BiSb3Se4Te2 (space group Pm), ultrathin sheet, number of layers: 2 by HSE06@PBE => VBM depth below vacuum 5.4 eV
Bi2InSbS2Te4, ultrathin sheet by GGA-PBEsol (remark: doubtful) => VBM depth below vacuum 5.2 eV
Sc2AlN3(10-10) (space group P-3m1), 10.7-Å-thick slab by GGA-PBEsol => VBM depth below vacuum 4.0 eV
ZrSiO4 (space group I41/amd), (110) surface, 9.4 Å film by GGA-PBE => VBM depth below vacuum 7.8 eV
rutile-type SiO2(100), 12.7-Å-thick slab by r²SCAN => VBM depth below vacuum 9.0 eV; vs measured: SiO2 (amorphous): ionisation energy = 9.4 eV
ordered Hg0.25Zn0.75S(010) (space group Cm), 5.8-Å-thick slab by PBEsol+D3(BJ) => VBM depth below vacuum 6.1 eV
WSiO4(110) (space group I41md), 6.5-Å-thick slab by r²SCAN => VBM depth below vacuum 4.9 eV
rhombohedral LaGaO3(11-20) (space group R-3c), 11.1-Å-thick slab by PBEsol+D3 => VBM depth below vacuum 6.2 eV
HfTiO4 (space group Pc), (010) surface, 9.4 Å film by HSE06 => VBM depth below vacuum 8.7 eV
In2GaAl2P5(11-20) (space group R3m), 8.0-Å-thick slab by GGA-PBEsol => VBM depth below vacuum 5.5 eV
ordered Ga0.6Al0.4Sb, film, in (11-20) orientation,, ~9 Å slab cut parallel to the {110} planes of the cubic parent structure by PW91 => VBM depth below vacuum 4.6 eV
anosovite-type Ta3N5(001), 10.2-Å-thick slab by GGA-PBEsol => VBM depth below vacuum 4.8 eV; vs measured: Ta3N5 (orthorhombic, Cmcm): ionisation energy = 6.2 eV (nanostructure, UPS)